formula  symmetry  system  theory  calculated band gap [eV]  experiment
V3Rh2Pt intermetallic  P4/mmm  (110) facet, 5.7 Å thick layer  optB88-vdW  0.00  -
GaAl4PSb4  Imm2  -  DFT-PBEsol  0.40  -
bismuth indium sulfide Bi3InS6  P2_1/m  -  HSEsol  1.26  -
Zr2Ni4ZnAl intermetallic  P-3m1  -  HISS  0.00  -
Ir3Zn intermetallic  P-6m2  -  DFT-r2SCAN  0.00  -
YScCu2Ga2 intermetallic  P-3m1  (11-20) facet, 4.2 Å thick layer  DFT-r2SCAN  0.00  -
CaCu4Zn4 intermetallic  I4/m  (101) facet, 15.1 Å thick layer  DFT-PBEsol  0.00  -
Mg3Pt2PdGa3 intermetallic  P-62m  (10-10) facet, 12.0 Å thick layer  DFT-HSE06  0.00  -
AuCuIn2Sn4 intermetallic  P2/m  -  DFT-r2SCAN  0.00  -
Ir2MnTe6  -  (010) film, about 8 Å thick (on the ordered crystal's own axes), with Ru for the outermost Ir  DFT-HSE06  0.00  -
neptunium ruthenium silicide NpRu2Si2  I4/mmm  -  DFT (LDA)  0.00  -
tantalum tungsten carbide Ta4WC5  -  (100) film, ~14 Å thick ({211} of the parent cubic lattice), outermost Ta replaced by V  HISS  0.00  -
Sc2NiAg intermetallic  P4/mmm  -  r2SCAN+rVV10  0.00  -
TaW2Mo5  P42/mmc  -  DFT-r2SCAN  0.00  -
magnesium zinc telluride MgZn2Te3  C222_1  (110) facet, 5.9 Å thick layer  AM05  2.28  -
TiNb2 intermetallic  Cmcm  -  vdW-DF3-opt1  0.00  -
titanium cobalt nickel silicide TiCo2NiSi2  Pmn2_1  (100) facet, 7.2 Å thick layer  HISS  0.00  -
CsRb2Cr3Se6  Cm  -  r2SCANh  1.79  -
silver aluminum telluride Ag2AlTe3  Cc  -  r2SCAN+SOC  0.00  -
CdCl2-type CdBr2  -  sheet, number of layers: 5  LDA (VWN)  2.61  bulk CdBr2 (R-3m): band gap 4.5 eV
rubidium lithium cadmium fluoride Rb2LiCdF6  Fm-3m  -  DFT (LDA)  0.00  -
AgAlTe2  I-42d  -  PBE0  2.70  band gap 2.27 eV (300 K, room-temperature measurement quoted from Tell et al.)
Zn3S2Te  Imm2  -  HSEsol  1.98  -
Mg3Pd intermetallic  P6_3/mmc  (11-20) facet, 6.9 Å thick layer  DFT-HSE06  0.00  -
VRuCoGa intermetallic  P4mm  -  HSEsol  0.00  -
rubidium copper oxide RbCuO2  Cmcm  (100) facet, 4.9 Å thick layer  DFT-HSE06  3.09  -
Sc2HfIr3 intermetallic  P4/mmm  (110) facet, 6.6 Å thick layer  vdW-DF-cx  0.00  -
Ir8Te3S9  P1  -  TPSSh  0.89  -
PtAgCu2  I4/mmm  (100) surface, 6.0 Å film  HSE03  0.00  -
CuAgAu2In2Al2Te8  C2  -  LC-ωPBE  5.33  -
Bi5SbSe2Te7  Cm  sheet, 2 layers  HISS  1.03  -
Sc4HfRu  P4/mmm  (110) surface, 6.8 Å film  DFT-HSE06  0.00  -